La<sub>3</sub>FeSb (P4mm)
functional: r²SCAN+rVV10
volume per atom: 28.2 Å³ per atom

ordered Mg<sub>0.2</sub>Cd<sub>0.2</sub>Zn<sub>0.6</sub>S (R3m)
functional: DFT (LDA)
remark: doubtful: it includes the strain energy of another functional's geometry
ΔE<sub>f</sub>: -0.95 eV/atom

ordered Ga<sub>0.2</sub>Al<sub>0.8</sub>P<sub>0.8</sub>Sb<sub>0.2</sub> (R3m)
functional: r²SCAN+SOC
volume per atom: 22.1 Å³ per atom

CaZn<sub>2</sub>GaAl (I-4m2)
functional: PET-OMAD-S (machine-learned potential)
volume per atom: 18.4 Å³ per atom

CaO<sub>3</sub> (Aea2)
functional: DFT (LDA)
volume per atom: 11.4 Å³ per atom

Ge4SnTe5 (R-3m)
functional: HISS+SOC
computed electronic band gap: 0.16 eV

InGa<sub>5</sub>P<sub>5</sub>Sb (P3m1), +1.2% biaxial strain in the (0001) plane
functional: DFT-r2SCAN
softest optical mode frequency at q = 0 (negative if unstable): 38.25 1/cm

pyrite-type MgO<sub>2</sub>, -1% biaxial strain in the (001) plane
functional: M11
computed electronic band gap: 12.24 eV
lab value: MgO2 (Pa-3): optical gap = 4.41 eV (nanostructure, UV-Vis absorption)

2H-YCuO<sub>2</sub>
functional: DFT-r2SCAN
a-axis lattice constant: 3.533 Å
unit cell dimension c: 11.33 Å
ρ<sub>calc</sub>: 5.002 g/cm3
mean NN distance: 1.927 Å
minimum distance from O to its nearest neighbors: 1.808 Å
maximum first-shell bond length around oxygen: 1.808 Å
lab value: a = 3.522, c = 11.42 Å (powder)

NbPd<sub>2</sub>P<sub>2</sub> (P-3m1)
functional: M11-L
near-Fermi-level density of states (DOS, window half-width ≈ 0.2 eV): 0.556 states/eV per atom

SrNiGe<sub>2</sub> (R-3m)
functional: DFT-PBEsol
(ρλ)_ab: 13.78 10⁻¹⁶ Ω m²
ρλ along the c-axis: 26.59 10⁻¹⁶ Ω m²

CaZnGa2Al (I-4m2), -1.5% biaxial strain in the (001) plane
functional: DFT-PBEsol
volume per atom: 18.3 Å³ per atom